Computed values

## Mg2Rh5H13 [P4/mmm]
DFT (r2SCAN) results
net moment: 0.00 μB/atom

## CuScS2 [R-3m]
hybrid DFT (HSE06) results
calculated least direct gap: 3.18 eV
observed: CuScS2 (P3m1): smallest direct gap 2.3 eV (optical absorption)

## VMoO5 [P4/n]
DFT (r2SCAN) results
largest atomic moment: 0.61 μB
magnetisation: 0.00 T
lead of parallel spins over the best other order: -28 meV per magnetic atom
observed: ordered moment 0.41 μB (for V, 2 K, neutron powder diffraction)

## Ca4Fe3CrO8 [P-42m]
DFT (r2SCAN) results
energy of formation: -2.35 eV/atom

## Na2HgO2 [Fddd]
r2SCANh results
volume: 15.8 Å³/atom
observed: Na2HgO2 (I4/mmm): volume 15.49 Å³/atom (diffraction)

## Li2Cu3GaSi2 [Amm2]
DFT (r2SCAN) results
density: 4.66 g/cm³
cohesive energy: 3.49 eV/atom
states at Fermi level: 0.23 per eV per atom

## Li2PtSn [F-43m]
r2SCAN+rVV10 results
energy of formation: -0.67 eV/atom

## NiV2Br6 [P2/m]
r2SCAN+rVV10 results
splitting of the conduction edge between the spins: 0.00 eV

## double perovskite NiMnSc2O6
r2SCAN+U+rVV10 results
density: 5.09 g/cm³
energy above competing phases: 12 meV/atom

## Ru2CrGe [Fm-3m]
DFT (r2SCAN) results
shear modulus: 148 GPa
Young's modulus: 372 GPa

## RbScOF2 [I4/mmm]
DFT (PBE) results
density: 4.00 g/cm³
energy above competing phases: 85 meV/atom
cohesive energy: 5.36 eV/atom

## LiInSi2N4 [Pc]
DFT (r2SCAN) results
energy of formation: -1.02 eV/atom